Simulation summary

Compound	Symmetry	System	Method	Result	expt.
Ag2Cu2O3	I41/amd	-	HSE06	atomic volume 13.4 Å³/atom	volume = 13.22 Å³/atom (diffraction)
Li₅Al₂CrNb₂O₁₀	R3̄m, #166	-	HSE06	calculated E_g^dir 2.77 eV	-
K₂BaSrO₃	R3m, #160	no spin	r2SCAN	formation energy from the elements -2.07 eV atom⁻¹	-
ordered LaSb₀.₈P₀.₂	C2/m, #12	-	r²SCAN+rVV10	ρ_calc 6.05 g/cc; energy relative to competing phases 25 meV/atom; cohesive energy per atom 5.14 eV atom⁻¹; density of states at the Fermi energy 0.08 per eV per atom	-
Cd2Sb2O7	Imma	-	r2SCAN	ρ_calc 7.03 g/cc; energy relative to competing phases 12 meV/atom; cohesive energy per atom 3.97 eV atom⁻¹	-
CuTiO₂(TeO₃)	Pna2₁, #33	-	r²SCAN+rVV10	atomic volume 11.7 Å³/atom	-
MgC	Pma2, #28	-	r²SCAN+rVV10	net magnetization 0.00 Bohr magnetons per atom	-
VCrMn₄Co₆B₆	Amm2, #38	-	r2SCAN	net magnetization 1.12 Bohr magnetons per atom	-
YSc(BO₃)₂	C2, #5	-	r2SCAN	net magnetization 0.00 Bohr magnetons per atom	-
Sb2TeS2	R3m	-	HSE06	calculated E_g^dir 1.05 eV; calculated energy gap including spin-orbit interaction 0.71 eV	-
MnCo2Al4	R-3m	-	r2SCAN	net magnetization 0.00 Bohr magnetons per atom	-
Ba2CuO3	Immm	(110) surface	r2SCAN	surface energy per unit area 0.56 J m⁻²	-